Crystal, Symmetry, System, Method, Remark, Work function [eV], measured
4H-Ag(0001), -, thickness t = 11.8 Å, PW91, -, 4.55, Ag (phase not stated): work function = 4.3 eV (in vacuum)
NiPd(11-20), "R-3m, rhombohedral", thickness t = 3.9 Å, LDA, -, 5.10, -
body-centered cubic Mo(110), -, thickness t = 15.6 Å, GGA-PBE, -, 4.53, work function = 4.95 eV ((110) face)
CrB-type BaPb(001), -, thickness t = 9.6 Å, AM05, -, 2.43, -
tetragonal SrSi2(110), -, thickness t = 6.2 Å, GGA-PBEsol, -, 3.38, -
Ti4CN3(11-20), "R-3m, rhombohedral", thickness t = 6.0 Å, GGA-PBEsol, -, 3.62, -
ordered Hf0.5Zr0.5N(100), "Pmmn, orthorhombic", thickness t = 7.9 Å, GGA-PBE, -, 3.73, -
FeB-type HfSi(100), -, thickness t = 17.0 Å, LDA, -, 3.08, -
Zr2PtCu(110), "P4/mmm, tetragonal", thickness t = 4.7 Å, GGA-PBEsol, -, 3.80, -
Pd2Al(010), "Pnma, orthorhombic", thickness t = 6.2 Å, GGA-PBE, -, 4.66, -
MnP-type ZrTe, Pnma, "(100) surface, 11.1 Å film", rVV10, -, 4.75, -
ZrTa2C3, P-3m1, "(10-10) surface, 11.0 Å film", WC, -, 4.08, -
Hf2PtCu, -, "thin (110)-oriented layer, thickness ~9 Å, Zn replacing the outermost Cu atoms", r²SCAN, -, 4.25, -
Fe2P-type Pd2Si(10-10), -, thickness t = 22.4 Å, GGA-PBE, -, 4.58, Pd2Si (P-62m): work function = 5.1 eV (approximate mid-value of reported values)
LiMg2Ag(110), "Fm-3m, cubic", thickness t = 11.8 Å, WC, -, 3.90, -
Heusler TiFe2Sn(110), "Fm-3m, cubic", thickness t = 8.4 Å, GGA-PBE, doubtful, 4.34, -
Li2IrReO6(11-20), "R-3, rhombohedral", thickness t = 7.7 Å, GGA-PBE, -, 5.50, -
PtCu2, P-3m1, "(11-20) surface, 5.4 Å film", GGA-PBE, -, 4.70, -
CuAl2-type CrSb2, I4/mcm, "(101) surface, 8.6 Å film", r²SCAN, doubtful, 4.43, -
Au3In(100), "Pmmn, orthorhombic", thickness t = 7.1 Å, r²SCAN, -, 4.78, -
Ni3Si, Pm-3m, "(111) surface, 8.0 Å film", GGA-PBEsol, -, 5.08, -
W2Mo(100), "Cmmm, orthorhombic", thickness t = 9.0 Å, r²SCAN, -, 4.81, -
HfMoN2, P-6m2, "(11-20) surface, 4.4 Å film", GGA-PBE, -, 3.48, -
TiZnTe4(100), "P2/m, monoclinic", thickness t = 17.7 Å, GGA-PBEsol, -, 5.08, -
MnS(001), "Fm-3m, cubic", thickness t = 7.4 Å, GGA-PBEsol, not the ground state, 4.36, -
VSnH(11-20), "P-6m2, hexagonal", thickness t = 4.9 Å, GGA-PBEsol, -, 3.86, -
Zr4CN(010), "Cmmm, orthorhombic", thickness t = 11.5 Å, GGA-PBE, -, 3.08, -
ZrTi2N3(001), "Immm, orthorhombic", thickness t = 4.6 Å, LDA, -, 3.90, -
TaWN2(11-20), "P3m1, trigonal", thickness t = 4.5 Å, GGA-PBE, -, 3.23, -
NbWMoC3(010), "Amm2, orthorhombic", thickness t = 5.9 Å, GGA-PBEsol, -, 4.23, -
B27 TiSi(001), -, thickness t = 5.0 Å, GGA-PBE, -, 4.08, -
Bi, -, "thin (0001)-oriented layer, thickness ~8 Å, In replacing the outermost Bi atoms", HSE, doubtful: this k-mesh is coarse for a metal, 3.97, -